In experiments on unstrained YTiO3 (orthorhombic GdFeO3-type perovskite, Pnma), the saturation moment per atom is 0.168 μB (single crystal, 5 K, SQUID magnetometry). At the DFT-r2SCAN level, YTiO3 (P63/mmc) (on the lattice of YScO3) shows a magnetic moment per atom of 0.04 μB/atom.
According to DFT-r2SCAN, a sheet of CoO2 (+3.2% uniaxial strain in its plane, at right angles to a shortest lattice vector) has a magnetic moment per atom of 0.33 μB/atom.
According to DFT-PBEsol, Li₃Ru₃PdO₈ (lithium ruthenium palladium oxide) (R-3m) has a magnetic moment per atom of 0.20 μB/atom.
According to DFT-PBEsol, Mn2Fe2PdNi11 (Amm2) (+2% biaxial strain in the (100) plane) has a magnetic moment per atom of 1.21 μB/atom.
At the DFT (LDA) level, Ni2H (R-3m) (-0.5% uniaxial strain along [0001]) shows a magnetic moment per atom of 0.12 μB/atom.
At the r²SCAN+rVV10 level, the Fe-Co-In-Al compound Fe₂Co₄InAl (R-3m) (+3.6% isotropic strain within the (0001) plane) shows a magnetic moment per atom of 1.33 μB/atom.
According to LAK, Sr₂MnPtO₆ (strontium manganese platinum oxide) (P4/mmm) has a magnetic moment per atom of 0.31 μB/atom.
In the lab, CoCr2O4 (Fd-3m) shows a saturation moment per atom of 0.0257 μB (spinel, 0 K). At the DFT-HSE06 level, spinel CoCr₂O₄ (Fd-3m) shows a magnetic moment per atom of 0.43 μB/atom.
At the revPBE level, the Ni-Ag compound NiAg (Cmmm) shows a magnetic moment per atom of 0.13 μB/atom.
At the DFT-r2SCAN level, InCrO₃ (indium chromium oxide) (R3c) shows a magnetic moment per atom of 0.60 μB/atom.
According to PBE+U, Cr2 O6 Sb1 (P4₂/mnm) has a magnetic moment per atom of 0.56 μB/atom.
According to revPBE, a nanosheet of Ce2 I2 Te1 (using the La₂TeI₂ cell parameters) has a magnetic moment per atom of 0.46 μB/atom.
According to DFT (LDA), SmTe (P63/mmc) (started as NiAs type) has a magnetic moment per atom of 2.99 μB/atom.
At the DFT-PBE level, Au2 Ge1 Mn1 S4 (I-42m) shows a magnetic moment per atom of 0.61 μB/atom.
At the DFT (LDA) level, CoPtPdMn (Pmmm) (-2.4% uniaxial strain along [010]) shows a magnetic moment per atom of 0.00 μB/atom.
At the PBE+U level, Ag₂FeMn₃O₈ (silver iron manganese oxide) (Pmc2₁) shows a magnetic moment per atom of 1.07 μB/atom.
At the DFT-PBEsol level, V₂S₅ (vanadium sulfide) (Pbam) (under 10 GPa) shows a magnetic moment per atom of 0.15 μB/atom.
At the DFT (LDA) level, CdCl2-type NiCl₂ (under 1.5 GPa) shows a magnetic moment per atom of 0.67 μB/atom.
According to DFT-PBE, MoReTe4 (P-6m2) has a magnetic moment per atom of 0.12 μB/atom.
According to DFT-PBEsol, HgBa2CoO4 (P4/mmm) has a magnetic moment per atom of 0.22 μB/atom.
In the lab, unstrained CuFe (alloy, Fm-3m) shows a saturation moment per atom of 1.162 μB (0 K, saturation magnetization). At the DFT-PBEsol level, the Cu-Fe compound CuFe (P-6m2) (using the NiFe cell parameters) shows a magnetic moment per atom of 1.15 μB/atom.
At the DFT-PBEsol level, As1 Br1 Fe2 (R-3m) (remark: doubtful) shows a magnetic moment per atom of 1.03 μB/atom.
According to DFT-PBEsol, Br2 H4 Mn1 O2 (C2/m) ([010] axis strained uniaxially by +1%) (remark: not the ground state) has a magnetic moment per atom of 0.56 μB/atom.
According to revTPSS, VO₂ (vanadium oxide) (Fd-3m) has a magnetic moment per atom of 0.28 μB/atom.
At the DFT-r2SCAN level, LiCrF₅ (lithium chromium fluoride) (P2₁/c) shows a magnetic moment per atom of 0.00 μB/atom.
According to DFT-PBEsol, Br1 F5 K2 Os1 (I4mm) has a magnetic moment per atom of 0.22 μB/atom.
At the DFT-PBEsol level, ErRePt4 (F-43m) shows a magnetic moment per atom of 0.81 μB/atom.
In experiments on FeB (Pnma), the net moment is 0.55 μB/atom (from magnetic isotherms, on a polycrystal). According to DFT-PBE, β-FeB (Pnma) has a magnetic moment per atom of 0.59 μB/atom.
According to vdW-DF-C09, Fe1 Se1 Te3 Ti2 (Cm) has a magnetic moment per atom of 0.34 μB/atom.
Measurements on Co (close-packed cubic, Fm-3m) find a saturation moment per atom of 1.7 μB. At the DFT-r2SCAN level, Co (Fm-3m) (spins alternating (001) planes) shows a magnetic moment per atom of 0.00 μB/atom.
According to r²SCAN+rVV10, Au1 Co1 H4 O4 (P-1) has a magnetic moment per atom of 0.24 μB/atom.
At the DFT-PBE level, MnCrP₈ (manganese chromium phosphide) (C2) shows a magnetic moment per atom of 0.13 μB/atom.